We ran PET-MAD, Reuss's bound at 300 K, on a structure that the potential relaxed and DFT didn't on cubic Hf3N4 (I-43d) and found that its bulk elastic modulus is 213 GPa. Experiment gives it a bulk modulus of 227 GPa (cubic (c-Hf3N4)). When rhombohedral Sb$_2$Te$_3$ is calculated with r2SCAN meta-GGA, the bulk elastic modulus is 18 GPa. When it is measured, the bulk modulus is 30.2 GPa (powder, high-pressure X-ray diffraction). When ZnSO4·7H2O (P212121) is calculated with optB86b-vdW, the bulk elastic modulus is 29 GPa. When Ti$_3$GeC$_2$ (P6$_3$/mmc, No. 194) is calculated with vdW-DF2, the bulk elastic modulus is 149 GPa. Measurements on it find a bulk modulus of 179 GPa (anvil cell compression). When SmAlO$_3$ (Pnma, No. 62) is calculated with B3LYP, the bulk elastic modulus is 188 GPa. Measurements on it find a bulk modulus of 198 GPa (orthorhombic perovskite, Brillouin scattering). We ran HSEsol on Ba$_2$YCu$_4$O$_8$ (Cmmm, No. 65) and found that its bulk elastic modulus is 124 GPa. In experiments on it, the bulk modulus is 112 GPa (124, 301 K, high-pressure x-ray diffraction). We ran B3LYP on α-CsCl (Pm-3m) and found that its bulk elastic modulus is 14 GPa. In experiments on it, the bulk modulus is 18 GPa (CsCl structure, 298 K, adiabatic). We ran DFT-LDA on B2 CoAl (Pm-3m) and found that its bulk elastic modulus is 209 GPa. Experiment gives it a bulk modulus of 162 GPa. When FeCr$_2$O$_4$ (Fd$\bar{3}$m, No. 227) is calculated with revPBE+D3 (remark: D3 may have made this false), the bulk elastic modulus is 182 GPa. In experiments on it, the bulk modulus is 184.8 GPa (normal spinel, literature compression study). We ran r2SCAN+D3 on garnet-type Co$_3$Al$_2$Si$_3$O$_{12}$ (remark: D3 may have made this false) and found that its bulk elastic modulus is 193 GPa. When ferrosilite (FeSiO$_3$) (Pbca, No. 61) is calculated with r2SCAN+U, the bulk elastic modulus is 93 GPa. As measured, FeSiO3 (Pbca) has a bulk modulus of 101 GPa (ferrosilite (orthopyroxene)). We ran r2SCAN+D3 on tetragonal BaMoO$_4$ and found that its bulk elastic modulus is 66 GPa. As measured, BaMoO4 (I41/a) has a bulk modulus of 56 GPa (scheelite, high-pressure synchrotron powder X-ray diffraction). When C (Fd-3m) is calculated with HSE06+D3, the bulk elastic modulus is 478 GPa. As measured, it has a bulk modulus of 443 GPa (diamond, 298 K). We ran DFT-LDA on layered lithium cobaltate and found that its bulk elastic modulus is 173 GPa. In the lab, it shows a bulk modulus of 149.2 GPa. When α-WB (I4$_1$/amd, No. 141) is calculated with DFT-LDA, the bulk elastic modulus is 376 GPa. In experiments on WB (I41/amd), the bulk modulus is 381 GPa (powder, radial X-ray diffraction in a diamond anvil cell to 36 GPa). We ran BEEF-vdW on NaNO2 (Imm2) and found that its bulk elastic modulus is 27 GPa. In experiments on NaNO2 (Imm2), the bulk modulus is 21.9 GPa (single crystal, X-ray diffraction in a diamond anvil cell). We ran optB88-vdW on scheelite LiGdF$_4$ and found that its bulk elastic modulus is 81 GPa. Measurements on it find a bulk modulus of 76 GPa (Birch-Murnaghan fit). We ran vdW-DF-cx, Reuss's bound, as under hydrostatic pressure on CeRhAs (Pnma) and found that its bulk elastic modulus is 70 GPa. When it is measured, the bulk modulus is 70 GPa (250 K, synchrotron powder XRD in a diamond anvil cell to 2.5 GPa). When chalcopyrite CuGaTe$_2$ (I$\bar{4}$2d, No. 122) is calculated with revPBE+D3, the bulk elastic modulus is 57 GPa. In the lab, CuGaTe2 (I-42d) shows a bulk modulus of 51.5 GPa (from speeds of sound). When cubic BaF2 (Fm-3m) is calculated with BEEF-vdW, the bulk elastic modulus is 49 GPa. When it is measured, the bulk modulus is 56.4 GPa (300 K). We ran HSE06 hybrid DFT on Cs2KMnF6 (Fm-3m) and found that its bulk elastic modulus is 34 GPa. When scheelite ZrGeO$_4$ is calculated with r2SCAN meta-GGA, the bulk elastic modulus is 226 GPa. When it is measured, the bulk modulus is 238 GPa. We ran revTPSS on matlockite-type PbBrF and found that its bulk elastic modulus is 43 GPa. When CeB$_6$ (Pm$\bar{3}$m, No. 221) is calculated with BLYP, the bulk elastic modulus is 159 GPa. Experimentally, it has a bulk modulus of 168 GPa (simple cubic hexaboride, 300 K, ultrasound). We ran DFT (PBEsol) on CrOCl (Pmmn, No. 59) and found that its bulk elastic modulus is 26 GPa. Experiment gives CrOCl (Pmmn) a bulk modulus of 29 GPa (orthorhombic FeOCl-type layered ambient phase, single crystal, single-crystal x-ray diffraction in diamond anvil cell). We ran r2SCANh on dolomite CaMg(CO3)2 (R-3) and found that its bulk elastic modulus is 101 GPa. When it is measured, the bulk modulus is 94.8 GPa (trigonal, 298 K, adiabatic, Hill average from measured single-crystal stiffnesses, ultrasonic pulse). When skutterudite RhSb$_3$ is calculated with OFR2, the bulk elastic modulus is 102 GPa. In the lab, it shows a bulk modulus of 95 GPa (skutterudite, powder, 298 K, Birch fit below 10 GPa, B0' fixed at 6, high-pressure XRD). We ran LAK on Ca3Cr2Si3O12 (Ia-3d) and found that its bulk elastic modulus is 163 GPa. Measurements on Ca3Cr2Si3O12 (Ia-3d) find a bulk modulus of 165.2 GPa (uvarovite). When cubic Y2O3 (Ia-3) is calculated with BLYP, the bulk elastic modulus is 132 GPa. When it is measured, the bulk modulus is 146 GPa (powder, equation of state). When rock-salt HfC (Fm$\bar{3}$m, No. 225) is calculated with PET-OMAD, Reuss's bound at 300 K, on a structure that the potential relaxed and DFT didn't, the bulk elastic modulus is 229 GPa. When it is measured, the bulk modulus is 241 GPa (298 K). When Ti3AlC2 (P63/mmc) is calculated with DFT (PBE), the bulk elastic modulus is 158 GPa. Experiment gives Ti3AlC2 (P63/mmc) a bulk modulus of 165 GPa (sound velocities). When NiO (Fm-3m) is calculated with DFT-LDA, the bulk elastic modulus is 252 GPa. In experiments on it, the bulk modulus is 205 GPa (bunsenite, single crystal, 298 K, adiabatic).